| Crystal | Symmetry | Case | Method | Remark | Result | experimental value |
|---|---|---|---|---|---|---|
| monoclinic ordered Hf0.25Ti0.75O2 | Cm | - | GW (G0W0 from r²SCAN) | - | theoretical max. energy gap near EF 4.079 eV; theoretical electronic gap between occupied and empty levels 4.079 eV | - |
| trigonal Cs2Y2S3Te | P3m1 | neutral Cs_i, 32-atom supercell | vdW-DF2 | - | theoretical max. energy gap near EF 1.119 eV; theoretical electronic gap between occupied and empty levels 0.000 eV | - |
| triclinic In5Ga2P7 | P1 | Pb_In (site 3 of 5), substituted fraction x = 1/10 | hybrid DFT (HSE06) | - | theoretical max. energy gap near EF 0.891 eV; theoretical electronic gap between occupied and empty levels 0.000 eV | - |
| CaB2SiO6 | R-3 | - | evGW@r²SCAN | - | theoretical max. energy gap near EF 9.698 eV; theoretical electronic gap between occupied and empty levels 9.698 eV | - |
| tetragonal Ag2CuPTe4 | I-4 | - | hybrid DFT (HSE06) | - | theoretical max. energy gap near EF 0.695 eV; theoretical electronic gap between occupied and empty levels 0.695 eV | - |
| monoclinic Al6P3As2Sb | Cm | - | DFT (PBEsol) | - | theoretical max. energy gap near EF 0.738 eV; theoretical electronic gap between occupied and empty levels 0.738 eV | - |
| AgAlSe2 | P-4m2 | neutral Ag-on-Se antisite, 32-atom cell | DFT (PBEsol) | doubtful: the moment doesn't fit the electron count, so bands are partly filled on this k-mesh | theoretical max. energy gap near EF 0.559 eV; theoretical electronic gap between occupied and empty levels 0.000 eV | undoped AgAlSe2 (I-42d): band gap = 2.55 eV |
| 2H-BaNiO3 | P63/mmc | Zr_Ni, substituted fraction x = 1/6 | hybrid DFT (HSE06) | - | theoretical max. energy gap near EF 3.154 eV; theoretical electronic gap between occupied and empty levels 3.154 eV | - |
| stannite Cu2CdGeSe4 | - | Ca_Cu, substituted fraction x = 1/8 | vdW-DF3-opt1 | - | theoretical max. energy gap near EF 0.398 eV; theoretical electronic gap between occupied and empty levels 0.000 eV | undoped Cu2CdGeSe4 (stannite, I-42m): band gap = 1.29 eV (300 K, indirect) |
| M'-LuTaO4 | P2/c | Hf substituting for Lu, 1 in 4 | hybrid DFT (HSE06) | - | theoretical max. energy gap near EF 4.084 eV; theoretical electronic gap between occupied and empty levels 1.138 eV; total spin moment per cell 1 Bohr magnetons; maximum local spin moment 0.702 Bohr magnetons | - |
| trigonal Ba3SrNb2O9 | P-3m1 | Na_Ba (12-fold site), substituted fraction x = 1/9 | hybrid DFT (HSE06) | - | theoretical max. energy gap near EF 3.971 eV; theoretical electronic gap between occupied and empty levels 0.047 eV; total spin moment per cell 1 Bohr magnetons; maximum local spin moment 0.174 Bohr magnetons | - |
| monoclinic GeSi2O6 | C2/c | vanadium on the germanium site, substituted fraction x = 1/4 | DSH | doubtful | theoretical max. energy gap near EF 7.622 eV | - |
| InGa2Al4P7 | Imm2 | neutral Ga-on-P antisite (site 2 of 7), 28-atom cell | hybrid DFT (HSE06) | doubtful: a hybrid seldom loses a moment, so this one has probably kept a false state from its start | theoretical max. energy gap near EF 0.913 eV; theoretical electronic gap between occupied and empty levels 0.000 eV; total spin moment per cell 0.000 Bohr magnetons; maximum local spin moment 0.000 Bohr magnetons | - |
| TiOsRuSi | F-43m | Nb substituting for Ti, 25% Nb | hybrid DFT (HSE06) | - | theoretical max. energy gap near EF 0.351 eV; theoretical electronic gap between occupied and empty levels 0.000 eV | - |
| tetragonal CaMg6ZnO8 | P4/mmm | neutral Li_i, 32-atom supercell | hybrid DFT (HSE06) | - | theoretical max. energy gap near EF 3.541 eV; theoretical electronic gap between occupied and empty levels 0.000 eV | - |
| monoclinic CsH2SI | P21/m | - | DFT (PBEsol) | - | theoretical max. energy gap near EF 3.844 eV; theoretical electronic gap between occupied and empty levels 3.844 eV | - |
| hexagonal BaTiO3 | P63/mmc | - | DD-PBE0 | - | theoretical max. energy gap near EF 3.428 eV; theoretical electronic gap between occupied and empty levels 3.428 eV | BaTiO3 (P4mm): band gap = 3.25 eV |
| orthorhombic AgCu2PS4 | Pmn21 | - | M06-SX | - | theoretical max. energy gap near EF 2.736 eV; theoretical electronic gap between occupied and empty levels 2.736 eV | - |
| YInGeS4 | P21 | - | HISS | - | theoretical max. energy gap near EF 2.709 eV; theoretical electronic gap between occupied and empty levels 2.709 eV | - |
| orthorhombic Ca2PtO4 | Pbam | N_O (next to 2 Pt), substituted fraction x = 1/16 | hybrid DFT (HSE06) | - | theoretical max. energy gap near EF 2.197 eV; theoretical electronic gap between occupied and empty levels 2.197 eV; total spin moment per cell 1 Bohr magnetons; maximum local spin moment 0.622 Bohr magnetons | - |
| monoclinic Mn2VPO7 | Cm | neutral Li_i, 33-atom supercell | hybrid DFT (HSE06) | - | theoretical max. energy gap near EF 2.235 eV; theoretical electronic gap between occupied and empty levels 2.235 eV; total spin moment per cell 31 Bohr magnetons; maximum local spin moment 4.396 Bohr magnetons | - |
| monoclinic ordered Cd0.5Zn0.5S | Cm | neutral V_Cd (site 1 of 2), 32-atom supercell | HISS | - | theoretical max. energy gap near EF 2.312 eV; theoretical electronic gap between occupied and empty levels 0.379 eV; total spin moment per cell 2 Bohr magnetons; maximum local spin moment 0.537 Bohr magnetons | - |
| orthorhombic ordered Mg0.5Cd0.5O | Pmmn | neutral Cd_Mg, 32-atom supercell | optB86b-vdW | - | theoretical max. energy gap near EF 0.560 eV; theoretical electronic gap between occupied and empty levels 0.560 eV | - |
| cubic IrBiSe | P213 | - | hybrid DFT (HSE06) | - | theoretical max. energy gap near EF 1.190 eV; theoretical electronic gap between occupied and empty levels 1.190 eV | - |